Simulation summary

When calcite-type InBO3 [R-3c] is calculated with PET-OMAD-S (machine-learned potential), the V/N is 10.5 Å³/atom. In experiments on InBO3 (R-3c), the volume is 10.36 Å³/atom (296 K, diffraction).
When Pb3Se2Te [C2/m] (+2% biaxial strain in the (001) plane) is calculated with PET-OMat-S (machine-learned potential), the V/N is 32.4 Å³/atom.
We ran DFT-LDA on luzonite-type In3GaAs4 [P-43m] and found that its V/N is 26.1 Å³/atom.
When monoclinic InScO3 [Cm, No. 8] is calculated with SevenNet-l3i5+D3(BJ) (machine-learned potential), the V/N is 12.8 Å³/atom.
When Ni3TlTe3 [P63/m] is calculated with DFT-LDA, the V/N is 20.6 Å³/atom.
When AlB2-type ThNi2 is calculated with r2SCAN meta-GGA, the V/N is 18.1 Å³/atom. When it is measured, the volume is 17.50 Å³/atom (diffraction).
We ran PW91 on hexagonal ordered Cd0.5Mg0.5 [P-6m2, No. 187] and found that its V/N is 22.0 Å³/atom. Experimentally, Cd0.5Mg0.5 (Pmma) has a volume of 21.31 Å³/atom (diffraction).
We ran GGA-PBEsol on orthorhombic ordered Cd0.25Zn0.75O [Amm2, No. 38] and found that its V/N is 13.5 Å³/atom.
We ran PET-OMat-S (machine-learned potential) on KYS2 [R-3m] and found that its V/N is 26.2 Å³/atom. In experiments on KYS2 (R-3m), the volume is 25.54 Å³/atom (293 K, diffraction).
When InPb4Te5 [I4/mmm] (-1% uniaxial strain along [100]) is calculated with MACE-MPA-0 (machine-learned potential), the V/N is 34.5 Å³/atom.
When α-WB (uniaxial strain ε = -1.5% along [001]) is calculated with r2SCAN meta-GGA, the V/N is 10.3 Å³/atom. Experiment gives unstrained WB (I41/amd) a volume of 10.27 Å³/atom (diffraction).
We ran PET-OMat-S (machine-learned potential) on LiFePO4 [R-3] (+4.5% biaxial strain in the (0001) plane) (remark: not the ground state) and found that its V/N is 12.6 Å³/atom. Measurements on unstrained LiFePO4 (Pnma) find a volume of 10.41 Å³/atom (diffraction).
When trigonal ZrHf2C3 [P-3m1, No. 164] is calculated with GGA-PBEsol, the V/N is 12.4 Å³/atom.
We ran GGA-PBE on rhombohedral GdAlO3 [R-3c, No. 167] (uniaxial strain ε = +1% along [1-100]) (remark: doubtful: the cells may differ in a second way, such as a distortion that only some of them made, so their differences needn't come from the stated change) and found that its V/N is 10.6 Å³/atom. Experiment gives unstrained GdAlO3 (Pnma) a volume of 10.38 Å³/atom (295 K, diffraction).
When Ge13C3 [Cm] is calculated with GFN1-xTB (tight binding) (remark: doubtful: it relaxed to a cell whose proportions differ from the given one's by over 8%), the V/N is 20.0 Å³/atom.
We ran r2SCAN meta-GGA on orthorhombic HfNb5N6 [Cmmm, No. 65] and found that its V/N is 10.9 Å³/atom.